{"compound": "CdZn3Te4", "space_group": "P-43m", "method": "SevenNet-l3i5 (machine-learned potential)", "longitudinal speed of sound in a polycrystal [km/s]": 3.450, "transverse speed of sound in a polycrystal [km/s]": 1.780, "elastic Debye temperature [K]": 188.5}
{"compound": "ordered Cd0.75Zn0.25S", "space_group": "P-43m, No. 215", "system": "on the lattice of Cd3ZnSe4", "method": "Stillinger-Weber (force field)", "longitudinal speed of sound in a polycrystal [km/s]": 4.806, "transverse speed of sound in a polycrystal [km/s]": 2.945, "elastic Debye temperature [K]": 325.1}
{"compound": "γ-CuBr", "method": "PET-OMat-S (machine-learned potential)", "longitudinal speed of sound in a polycrystal [km/s]": 3.457, "transverse speed of sound in a polycrystal [km/s]": 1.555, "elastic Debye temperature [K]": 183.2, "experiment": "longitudinal speed of sound = 3.33 km/s (single crystal, low temperature, resonant Brillouin scattering), Debye temperature = 207 K (300 K)"}
{"compound": "Ca3AsBr3", "space_group": "Pm-3m", "system": "on the lattice of Ca3AsCl3", "method": "PET-MAD-S 1.6 (machine-learned potential)", "longitudinal speed of sound in a polycrystal [km/s]": 4.943, "transverse speed of sound in a polycrystal [km/s]": 2.850, "elastic Debye temperature [K]": 313.5}
{"compound": "FeSi", "space_group": "P2_13, No. 198", "system": "on the lattice of RuSi", "method": "PET-OMat-S (machine-learned potential)", "longitudinal speed of sound in a polycrystal [km/s]": 5.271, "transverse speed of sound in a polycrystal [km/s]": 3.594, "elastic Debye temperature [K]": 492.7, "experiment": "unstrained FeSi (B20, P213): Debye temperature = 680 K (from elastic constants)"}
{"compound": "Nb4CN3", "space_group": "Pm-3m, No. 221", "method": "PBEsol", "longitudinal speed of sound in a polycrystal [km/s]": 8.291, "transverse speed of sound in a polycrystal [km/s]": 4.648, "elastic Debye temperature [K]": 700.7}
{"compound": "Nb6PtAl", "space_group": "Pm-3", "method": "PET-OMAD-S (machine-learned potential)", "longitudinal speed of sound in a polycrystal [km/s]": 5.090, "transverse speed of sound in a polycrystal [km/s]": 2.580, "elastic Debye temperature [K]": 335.3}
{"compound": "Ag2Se", "space_group": "Fm-3m, No. 225", "method": "PW91", "longitudinal speed of sound in a polycrystal [km/s]": 3.039, "transverse speed of sound in a polycrystal [km/s]": 0.770, "elastic Debye temperature [K]": 92.52, "experiment": "Ag2Se (P212121): Debye temperature = 141 K (298 K)"}
{"compound": "HgS", "space_group": "F-43m", "system": "on the lattice of HgSe", "method": "LDA", "longitudinal speed of sound in a polycrystal [km/s]": 2.957, "transverse speed of sound in a polycrystal [km/s]": 1.685, "elastic Debye temperature [K]": 183.7, "experiment": "unstrained HgS (cinnabar, P3121): longitudinal speed of sound = 2.4 km/s, transverse speed of sound = 1.27 km/s; unstrained HgS (phase not stated): Debye temperature = 152 K (calorimetric, extrapolated to 0 K)"}
{"compound": "GeHfO4", "space_group": "F-43m, No. 216", "method": "PBE", "longitudinal speed of sound in a polycrystal [km/s]": 6.002, "transverse speed of sound in a polycrystal [km/s]": 2.308, "elastic Debye temperature [K]": 262.7}
{"compound": "TiAs", "space_group": "Fm-3m, No. 225", "method": "r2SCAN", "longitudinal speed of sound in a polycrystal [km/s]": 6.112, "transverse speed of sound in a polycrystal [km/s]": 3.467, "elastic Debye temperature [K]": 443.7}
{"compound": "cubic TiS2", "method": "PBEsol", "longitudinal speed of sound in a polycrystal [km/s]": 5.318, "transverse speed of sound in a polycrystal [km/s]": 3.060, "elastic Debye temperature [K]": 382.5, "experiment": "TiS2 (P-3m1): Debye temperature = 234 K (powder, calorimetric, from T^3 term, counting one atom per formula unit, low-temperature heat capacity)"}
{"compound": "HfCr3N4", "space_group": "Pm-3m, No. 221", "method": "MACE-MPA-0 (machine-learned potential)", "remark": "not the ground state", "longitudinal speed of sound in a polycrystal [km/s]": 6.367, "transverse speed of sound in a polycrystal [km/s]": 3.216, "elastic Debye temperature [K]": 502.7}
{"compound": "L12 ScIn3", "method": "CHGNet 0.3.0 (machine-learned potential)", "longitudinal speed of sound in a polycrystal [km/s]": 2.883, "transverse speed of sound in a polycrystal [km/s]": 0.664, "elastic Debye temperature [K]": 78.44}
{"compound": "cubic GeSe", "method": "LDA", "longitudinal speed of sound in a polycrystal [km/s]": 4.880, "transverse speed of sound in a polycrystal [km/s]": 3.011, "elastic Debye temperature [K]": 358.4}
{"compound": "rock-salt ZnTe", "space_group": "Fm-3m, No. 225", "method": "LDA", "longitudinal speed of sound in a polycrystal [km/s]": 3.834, "transverse speed of sound in a polycrystal [km/s]": 1.945, "elastic Debye temperature [K]": 230.6, "experiment": "ZnTe (F-43m): longitudinal speed of sound = 3.8 km/s (298 K), Debye temperature = 225 K (from low-temperature elastic constants, on a single crystal)"}